Calculated properties

monoclinic MoZrTe4 [P21/m], Vac(Zr) (q = 0) defect, 24-atom simulation cell, with respect to the elemental phases
functional: PET-MAD-S 1.6 (machine-learned potential)
remark: doubtful: it includes the strain energy of another functional's geometry
formation energy: 4.56 eV

trigonal Ni2Co (0001) [P-3m1], film thickness 6.0 Å
functional: r2SCAN
magnetic moment: 1.09 μB per atom

alpha-quartz silicon dioxide (10-10), film thickness 11.4 Å
functional: LAK
remark: doubtful: the cell's symmetry or starting geometry may have kept it from a lower structure
ionization energy: 7.73 eV
expt.: SiO2 (amorphous): ionisation energy = 9.4 eV

Zr2NbMoC4 [C2/m], neutral C vacancy (next to 2 Mo, 1 Nb and 3 Zr), 32-atom cell, from the pure elements
functional: r2SCAN
remark: doubtful: it includes the strain energy of another functional's geometry
formation energy: 0.13 eV

tetragonal Cu2Co (110) [I4/mmm], film thickness 8.7 Å
functional: PBEsol
surface energy: 2.14 J/m²

rhombohedral Si4GeSn3 [R3m]
functional: GFN1-xTB (tight binding)
shear modulus (Hill average): 25.09 GPa
Young's modulus (Hill average): 66.54 GPa
elastic constant C11: 96.60 GPa
elastic constant C12: 45.64 GPa
elastic constant C13: 43.69 GPa
elastic constant C33: 115.6 GPa

trigonal MoTiN [P3m1], Vac(N) (q = 0) defect, supercell of 27 atoms
functional: r2SCAN
density of states within about 0.4 eV of the Fermi level: 0.519 states/eV per atom

cubic BaZrO3 [Pm-3m], neutral Ba vacancy, 40-atom cell
functional: PBEsol
theoretical widest gap near the Fermi level: 3.282 eV
theoretical gap between filled and empty levels: 0.000 eV
expt.: undoped BaZrO3 (cubic perovskite, Pm-3m): band gap = 4.74 eV (UV-visible transmittance)

triclinic Rb2H4ZnCdO2I6 [P1]
functional: PBEsol
density: 4.086 g/cm³
mean distance to the nearest neighbour: 2.045 Å
lattice constant a: 7.419 Å
lattice constant b: 7.469 Å
lattice constant c: 8.420 Å
mean distance from Cd to its 4 nearest neighbours: 2.789 Å

orthorhombic Ag2PtIr [Pmm2]
functional: revPBE
magnetic moment: 0.05 μB per atom

C15 Al2Ca [Fd-3m], Al(Ca) (q = 0) defect, supercell of 24 atoms
functional: PBE
density of states within about 0.4 eV of the Fermi level: 0.508 states/eV per atom

orthorhombic PtIrSi2 [Pmn21]
functional: LDA
bulk modulus: 230 GPa